{"compound": "Pb2ZnSTe2", "space_group": "P3m1", "method": "PBE", "remark": "doubtful", "electron effective mass [electron masses]": 0.22}
{"compound": "LaO", "space_group": "R3m", "method": "PBE", "density [g/cm³]": 5.656, "mean distance to the nearest neighbour [Å]": 2.452, "lattice constant a [Å]": 4.006, "lattice constant c [Å]": 9.815, "mean distance from the La site to its 4 nearest neighbours [Å]": 2.453}
{"compound": "PtS2", "space_group": "P-3m1", "method": "PBE+D3(BJ)", "lowest optical phonon at the zone centre (negative if imaginary) [cm⁻¹]": 294.6}
{"compound": "BN", "system": "sheet, +2% biaxial strain in its plane", "method": "PET-OMat-S (machine-learned potential)", "lowest optical phonon at the zone centre (negative if imaginary) [cm⁻¹]": 792.0}
{"compound": "Sn7ZnO8", "space_group": "Pmm2", "method": "r2SCAN+D3(BJ)", "longest distance from O to its first shell of neighbours [Å]": 2.244}
{"compound": "monoclinic Li2MnO3", "system": "-0.8% axial strain in the [010] direction", "method": "PBE+U", "magnetic moment [μB per atom]": 0.00}
{"compound": "B3PAsSb", "space_group": "P3m1", "method": "PBE", "remark": "without LO-TO splitting", "highest zone-center phonon [cm⁻¹]": 741}
{"compound": "In4PAsSb2", "space_group": "Cm", "system": "+1% biaxial strain in the (001) plane", "method": "PBEsol", "energy relative to the unstrained cell [meV/atom]": 1.423, "mean in-plane stress, positive in tension [GPa]": 0.756}
{"compound": "ordered RuGe0.5Si0.5", "space_group": "P21", "system": "[010] axis strained by +1.5%, remaining dimensions unchanged", "experiment": "unstrained RuGe0.5Si0.5 (alloy, P213): band gap = 0.2 eV (electrical transport)", "method": "HSE06", "remark": "doubtful: the step to a band edge, which was taken from another method's bands, may not hold here", "calculated smallest direct gap [eV]": 0.700}
{"compound": "Ti3VO8", "space_group": "C2/m", "system": "ε_biax = +1.5% in the (100) plane, all other strains zero", "method": "PBEsol", "remark": "doubtful", "density of states within about 0.4 eV of the Fermi level [states/eV per atom]": 0.288, "spin polarisation near the Fermi level [%]": 86.22}
{"compound": "FeCo2", "space_group": "P-3m1", "method": "MS2", "density of states within about 0.2 eV of the Fermi level [states/eV per atom]": 0.751, "mean Fermi velocity [10⁵ m/s]": 3.666, "spin polarisation near the Fermi level [%]": -60.16, "largest spin moment on one atom [μB]": 2.680}
{"compound": "LaLuO3", "space_group": "P3m1", "system": "+1.6% biaxial strain in the (0001) plane", "method": "PBEsol", "remark": "without LO-TO splitting", "highest zone-center phonon [cm⁻¹]": 530}